Bi2TeO6 (space group P21/c), electrons | HSE06 + spin-orbit coupling | peak τ-scaled power factor σS²/τ at 300 K 17 ×10¹⁰ W/(m K² s) | peak τ-scaled power factor σS²/τ at 600 K 25 ×10¹⁰ W/(m K² s) | peak τ-scaled power factor σS²/τ at 900 K 27 ×10¹⁰ W/(m K² s)
NbRhSr$_2$O$_6$ (space group Fm-3m, No. 225) | r2SCAN | ΔE$_{hull}$ 8 meV atom⁻¹ | cohesive energy 5.93 eV per atom | calculated density 6.18 g cm⁻³
Zn$_3$PrP$_3$ (space group P6$_3$/mmc, No. 194) | r2SCAN (remark: has imaginary modes; without LO-TO splitting) | highest optical phonon frequency at Γ 351 1/cm
L12 Fe$_3$Ge, for T = 600 K | r2SCAN | frequency below which phonons contribute 50% of κ$_L$ 147 1/cm | frequency below which phonons contribute 90% of κ$_L$ 225 1/cm
wurtzite-stannite HgCu$_2$SiS$_4$ | r2SCAN | strongest IR peak position 480 1/cm | maximum IR mode intensity 671 km/mol | combined IR intensity of all vibrational modes 2416 km/mol | largest ω$_{LO}$ among the polar modes 531 1/cm
Th3P4-type La$_3$S$_4$ | r2SCAN | electron-phonon coupling parameter λ$_{ep}$ 1.61 | relative contribution of the three lowest phonon branches to λ 17 % | superconducting transition temperature 16 K | superconducting critical temperature T$_c$ (anisotropic calculation) 17 K | McMillan T$_c$ 15 K | T$_c$^AD 17 K; vs measured: superconducting temperature 8.25 K (by two different methods)
BiSr$_3$P (space group Pnma, No. 62), for T = 300 K | r²SCAN+rVV10 | median mean free path (MFP) of heat-conducting phonons 5.1 nm | median v$_g$ (heat carriers) 1.4 km s⁻¹ | κ-weighted median phonon relaxation time 4.9 ps
YTe$_2$ (space group P4/nmm, No. 129) | PBEsol + spin-orbit coupling | intrinsic resistivity at 300 K 30 uOhm cm
CaHfO3 (space group Imma) | HSE06 | optical permittivity ε$_{opt}$ 3.84 | refractive index n 1.96 | optical anisotropy Δn 0.011 | below-bandgap Fresnel reflectance 0.105 | electronic part of the polarisability (α$_{el}$) 7.47 Å³ per formula unit
MgBa$_2$P$_2$ (space group Cmc2$_1$, No. 36), for T = 600 K | r²SCAN+rVV10 | median heat-carrier speed in the most thermally conductive direction 1.7 km s⁻¹ | τ$_{median}$ of heat carriers along the axis of largest κ 7.5 ps
SnTe$_3$O$_8$ (space group Ia-3, No. 206) | r2SCAN | strongest IR peak position 351 1/cm | maximum IR mode intensity 3563 km/mol | combined IR intensity of all vibrational modes 10511 km/mol | largest ω$_{LO}$ among the polar modes 813 1/cm
4H-ZnS (space group P63mc), holes | r²SCAN + spin-orbit coupling | peak τ-scaled power factor σS²/τ at 300 K 10 ×10¹⁰ W/(m K² s) | peak τ-scaled power factor σS²/τ at 600 K 27 ×10¹⁰ W/(m K² s) | peak τ-scaled power factor σS²/τ at 900 K 46 ×10¹⁰ W/(m K² s)
SnZnCuO$_4$ (space group Imma, No. 74) | r2SCAN | gravimetric heat capacity at constant volume (298 K) 0.437 J/g·K
CoCs$_2$S$_2$ (space group Ibam, No. 72), for T = 300 K | r²SCAN+rVV10 | cubic anharmonic force as a percentage of the harmonic force at classical thermal displacements 26 | Γ$_{4ph}$ as a percentage of Γ$_{total}$ for heat-carrying phonons 11 | percentage of κ$_{lat}$ carried by phonon coherences 8
La2HfN2S2 (space group I4/mmm), holes | r²SCAN + spin-orbit coupling (remark: The undoped crystal's own electrons and holes change the coefficient by 10 μV/K or more up to 10¹⁸ per cm³ at 900 K, and the second set's often at heavier doping and lower temperature too. Those values hang on the gap, and on giving electrons and holes the same relaxation time. r2SCAN usually makes a gap too narrow. HSE06 gives these bands a gap of 1.62 eV) | Seebeck coefficient S at T = 300 K and doping concentration 1e+18 cm⁻³ 436 uV/K | Seebeck coefficient S at T = 300 K and doping concentration 1e+19 cm⁻³ 246 uV/K | Seebeck coefficient S at T = 300 K and doping concentration 1e+20 cm⁻³ 90 uV/K | Seebeck coefficient S at T = 300 K and doping concentration 1e+21 cm⁻³ 29 uV/K
Pd$_4$La$_3$Si$_4$ (space group Immm, No. 71) | r2SCAN | resistivity at 300 K with current parallel to a 55 uOhm cm | electrical resistivity along the b axis at 300 K 63 uOhm cm | ρ$_c$(300 K) 100 uOhm cm